First-principles data

Calculations on an AgHg2AlTe4(110) slab [I-42m] with r2SCAN+rVV10 yield a surface energy of 0.3 J m-2.

Calculations on In2Mo3O12 [Pbcn] with HSE06 yield a theoretical minimum vertical gap between the valence and conduction bands of 5.52 eV and a theoretical fundamental gap including spin–orbit effects of 5.50 eV.

When TiSnO3 (R-3) is measured, the band gap is 1.82 eV (powder, diffuse reflectance). With HSE06+D3, we obtain for ilmenite-type TiSnO3 [R-3] a theoretical Eg of 1.7 eV.

Calculations on Sc3GaO [Pm-3m] (gap: HSE06) with Meep, on r2SCAN yield a mask-induced best-focus difference between two pitches of 14.2 nm and a contrast of the reticle's dense line/space pattern of 92.7 %.

Calculations on NiAs-type TiSb with r2SCAN yield an elastic shear modulus of 47 GPa and a Young's modulus E of 120 GPa.

Calculations on TlDy3Te2 [C2/m] with r2SCAN (remark: 4f moments left out) yield a magnetization M of 0.0 μ_B/atom.

With r2SCAN, we obtain for MnPd5S [P4/mmm] a highest magnetic moment on any atom of 4.31 μB, a saturation magnetic polarisation Js of 0.00 T, an absolute value of the spin polarization at EF of 0.00 % and a ferromagnetic stabilization energy relative to the lowest competing magnetic order of -7 meV per magnetic atom.

Calculations on the (10-10) surface of TmGaO3 [P63cm] with r2SCAN yield a surface energy of 1.2 J m-2.